DFT results

Calculations on AuAg2 (space group C2/m) with hybrid DFT (HSE06) yield a volume per atom of 17.6 Å3/atom.
With DFT (r2SCAN), we obtain for Na3TaO4 (space group C2/m) a volume per atom of 11.8 Å3/atom.
Calculations on A-type lanthanum sesquioxide (+1.6% equibiaxial strain in (10-10)) with DFT (r2SCAN) yield a volume per atom of 16.6 Å3/atom. In experiments on unstrained La2O3 (Ia-3), the volume is 18.62 Å³/atom (diffraction).
With DFT-PBEsol, we obtain for Cu1 Si1 Sr1 (space group P6_3/mmc) a volume per atom of 22.0 Å3/atom.
Calculations on Au1 Cu1 Ga1 In1 Se4 (space group I-4) with PBE0 yield a volume per atom of 24.6 Å3/atom.
With HISS, we obtain for Mo1 Rh1 (space group P2/m) a volume per atom of 14.1 Å3/atom.
Calculations on HfTa2Nb3C6 (space group P4/mmm) with hybrid DFT (HSE06) yield a volume per atom of 11.2 Å3/atom.
With AM05, we obtain for Cu4 In2 Sc1 Ti1 (space group P4/mmm) a volume per atom of 15.2 Å3/atom.
With r2SCAN+D3(BJ), we obtain for TiSe2 (titanium(IV) selenide) (space group R3m) a volume per atom of 22.0 Å3/atom. Experiment gives TiSe2 (P-3m1) a volume of 21.60 Å³/atom (diffraction).
Calculations on Ag1 Br1 Cl3 In1 (space group P1) with DFT (LDA) yield a volume per atom of 27.1 Å3/atom.
Calculations on Fe1 Hf5 S6 (space group P-31m) with DFT (r2SCAN) (remark: not the ground state) yield a volume per atom of 16.7 Å3/atom.
Calculations on ordered BaSe0.8Te0.2 (space group I4/m) with PET-OMat-S+D3(BJ) (machine-learned potential) yield a volume per atom of 37.4 Å3/atom.
With hybrid DFT (HSE06), we obtain for ordered In0.5Al0.5Y2Zn (space group R-3m) a volume per atom of 24.1 Å3/atom.
With DFT-PBEsol, we obtain for Ba1 F2 Mg1 S1 (space group P4mm) a volume per atom of 18.4 Å3/atom.
Calculations on BeO (beryllium monoxide) (space group P4_2/mnm) (-1% uniaxial strain parallel to [110]) with Tersoff (force field) yield a volume per atom of 7.9 Å3/atom. In experiments on unstrained BeO (P42/mnm), the volume is 6.97 Å³/atom (diffraction).
With hybrid DFT (HSE06), we obtain for Hg1 O6 Ru1 Sr2 (space group C2/m) a volume per atom of 13.9 Å3/atom.
Calculations on Al4 Ni2 Ta1 Ti1 (space group Pmm2) with PET-OMat-S (machine-learned potential) yield a volume per atom of 14.7 Å3/atom.
Calculations on Ca1 Co1 Cu1 La1 (space group C2) with DFT (r2SCAN) yield a volume per atom of 22.6 Å3/atom.
Calculations on Au2Cu (space group I4/mmm) with DFT-PBEsol yield a volume per atom of 15.2 Å3/atom.
Calculations on La1 O1 Sc1 Te2 (space group P4/nmm) with hybrid DFT (HSE06) yield a volume per atom of 26.2 Å3/atom.
Calculations on ZrGeO4 (zirconium orthogermanate) (space group I4_1/amd) (-1% equibiaxial strain in (001)) with DFT (r2SCAN) yield a volume per atom of 11.6 Å3/atom. When unstrained ZrGeO4 (I41/a) is measured, the volume is 10.41 Å³/atom (diffraction).
Calculations on As1 In4 N2 P1 (space group I-4) (-1.5% equibiaxial strain in (001)) with DFT-PBEsol yield a volume per atom of 20.1 Å3/atom.
Calculations on Cd1 Lu1 Zn1 Zr1 (space group I4/mmm) with HSE12s yield a volume per atom of 21.8 Å3/atom.
Calculations on HfTeHBr (space group Cm) with HSE06+D3 yield a volume per atom of 20.7 Å3/atom.
With SCAN+rVV10, we obtain for NaCl-type indium monoantimonide a volume per atom of 27.5 Å3/atom. In experiments on InSb (F-43m), the volume is 33.98 Å³/atom (diffraction).
With DFT-PBEsol, we obtain for Al5 As5 Ga2 Sb2 (space group R3m) a volume per atom of 24.4 Å3/atom.
Calculations on HgZn2S3 (space group R3m) with DFT-PBEsol yield a volume per atom of 21.2 Å3/atom.
Calculations on Al3 As2 P1 (space group I-4m2) (+2% equibiaxial strain in (001)) with GFN1-xTB (tight binding) yield a volume per atom of 21.9 Å3/atom.
Calculations on wurtzite indium monophosphide (space group P6_3mc) (-0.8% uniaxial strain parallel to [11-20]) with DFT (r2SCAN) yield a volume per atom of 25.7 Å3/atom. Experimentally, unstrained InP (F-43m) has a volume of 25.03 Å³/atom (diffraction).
With hybrid DFT (HSE06), we obtain for α-iron disilicide (-1% uniaxial strain parallel to [001]) a volume per atom of 11.9 Å3/atom. Measurements on unstrained FeSi2 (P4/mmm) find a volume of 12.47 Å³/atom (diffraction).
Calculations on Mo1 Pd1 Ta2 (space group Fm-3m) with OFR2 yield a volume per atom of 16.4 Å3/atom.
Calculations on Al1 Co1 Mn2 (space group F-43m) (+0.5% uniaxial strain parallel to [001]) with hybrid DFT (HSE06) yield a volume per atom of 13.2 Å3/atom.